Simulation summary

When Ge (germanium) is calculated with LAK, the unit-cell parameter a is 5.789 Å. Measurements on Ge (Fd-3m) find a = 5.65 Å (experimental reference value). When orthorhombic ZrGeTe₄ in Cmc2₁ is calculated with PBE+D3, the unit-cell parameter a is 3.965 Å, the unit-cell edge length b is 15.691 Å and the lattice constant c is 10.928 Å. Experimentally, it has a = 3.979, b = 15.93, c = 10.996 Å (150 K, diffraction, on the paper's own axes). We ran vdW-DF2 on Ba2SmInSe5 in Cmc21 and found that its unit-cell parameter a is 4.435 Å, its unit-cell edge length b is 19.728 Å and its lattice constant c is 13.782 Å. In the lab, it shows a = 4.287, b = 18.805, c = 13.25 Å (153 K, diffraction, on the paper's own axes). We ran optB88-vdW on alpha-tin in Fd-3m and found that its unit-cell parameter a is 6.632 Å. Measurements on it find a = 6.46 Å (diamond, gray tin). When cubic BaSrTi₂O₆ (BST50) in Fm-3m is calculated with revPBE+D3, the unit-cell parameter a is 7.908 Å. When GdFe3(BO3)4 in R32 is calculated with optB88-vdW, the unit-cell parameter a is 9.623 Å and the lattice constant c is 7.615 Å. Experiment gives it a = 9.52, c = 7.544 Å (trigonal huntite type, single crystal, 293 K, hexagonal setting, single-crystal X-ray diffraction). We ran optB88-vdW on Cs2Hg6S7 in P42nm and found that its unit-cell parameter a is 14.182 Å and its lattice constant c is 4.222 Å. In experiments on it, a = 14.063, c = 4.189 Å (215 K, diffraction). We ran rev-vdW-DF2 on B20 RuGe in P2₁3 and found that its unit-cell parameter a is 4.869 Å. As measured, it has a = 4.85 Å (cubic). When monoclinic Ni₃Ta in P2₁/m is calculated with PBE0, the unit-cell parameter a is 4.501 Å, the unit-cell edge length b is 5.049 Å, the lattice constant c is 8.565 Å and the beta is 101.07 deg. In experiments on it, a = 4.532, b = 5.125, c = 8.632 Å (quoted cell, on the paper's own axes). We ran r2SCANh on Pt (platinum) and found that its unit-cell parameter a is 3.935 Å. As measured, Pt (Fm-3m) has a = 3.92 Å (fcc). We ran PBE+U on Fe4O5 in Cmcm and found that its unit-cell parameter a is 2.913 Å, its unit-cell edge length b is 10.079 Å and its lattice constant c is 12.755 Å. In experiments on it, a = 2.892, b = 9.798, c = 12.583 Å (Fe4O5-I, CaFe3O5-type orthorhombic, single crystal, 293 K, single-crystal XRD, on the paper's own axes). We ran HSEsol on cubic Cr₂ZnSe₄ in Fd-3m and found that its unit-cell parameter a is 10.434 Å. Measurements on it find a = 10.486 Å (cubic spinel, 50 K, synchrotron X-ray powder diffraction). We ran r2SCAN0 on orthorhombic Cs₂CrO₄ (cesium chromate) in Pnma and found that its unit-cell parameter a is 8.420 Å, its unit-cell edge length b is 6.277 Å and its lattice constant c is 11.182 Å. When Cs2CrO4 (Pnma) is measured, a = 8.363, b = 6.226, c = 11.135 Å (diffraction, on the paper's own axes). We ran BLYP on Ta4AlC3 in P63/mmc and found that its unit-cell parameter a is 3.139 Å and its lattice constant c is 24.869 Å. Measurements on it find a = 3.11, c = 24.12 Å (α (413 MAX phase)). When AlB2-type MgB2 in P6/mmm is calculated with optB88-vdW, the unit-cell parameter a is 3.074 Å and the lattice constant c is 3.512 Å. When it is measured, a = 3.086, c = 3.521 Å (hexagonal). We ran optB86b-vdW on CrF2 in P21/c and found that its unit-cell parameter a is 3.587 Å, its unit-cell edge length b is 4.668 Å, its lattice constant c is 5.506 Å and its beta is 121.05 deg. Experiment gives CrF2 (P21/c) a = 3.513, b = 4.713, c = 5.565 Å (293 K, powder XRD, on the paper's own axes).